1. ZnVF5 (C2/c): SCAN (remark: doubtful: it includes the strain energy of another functional's geometry) formation energy -2.92 eV per atom
2. rutile GeO2 (P42/mnm): RPBE (remark: doubtful: it includes the strain energy of another functional's geometry) formation energy -1.34 eV per atom [experimental value: formation enthalpy = -580.1 kJ/mol, or -2.004 eV/atom (298.15 K)]
3. FePt2Ni (Pmmm): PBE (remark: doubtful: it includes the strain energy of another functional's geometry) formation energy -0.18 eV per atom
4. NiFe (Pmma): vdW-DF2 (remark: doubtful: it includes the strain energy of another functional's geometry) formation energy 0.00 eV per atom
5. In<sub>2</sub>Ga<sub>3</sub>As<sub>5</sub> (C2): PBEsol formation energy -0.26 eV per atom
6. TiSnS4, sheet: PBEsol (remark: doubtful: it includes the strain energy of another functional's geometry) formation energy -0.81 eV per atom
7. Fe<sub>2</sub>CoNi (P4/mmm): BLYP (remark: doubtful: it includes the strain energy of another functional's geometry) formation energy 0.04 eV per atom
8. MgCd<sub>2</sub>Pr (Fm-3m): MACE-MPA-0 (machine-learned potential) formation energy -0.34 eV per atom
9. HfZr<sub>2</sub>TiS<sub>6</sub>O<sub>2</sub> (C2): PBEsol formation energy -1.70 eV per atom
10. Sr<sub>2</sub>HfTiO<sub>6</sub> (I4/m): LDA (remark: doubtful: it includes the strain energy of another functional's geometry) formation energy -3.64 eV per atom
11. FeTaO<sub>4</sub> (iron(III) tantalate) (P2<sub>1</sub>/c): PBEsol (remark: not the ground state) formation energy -2.16 eV per atom
12. Ga<sub>5</sub>AlN<sub>6</sub> (P31m): PBEsol formation energy -0.77 eV per atom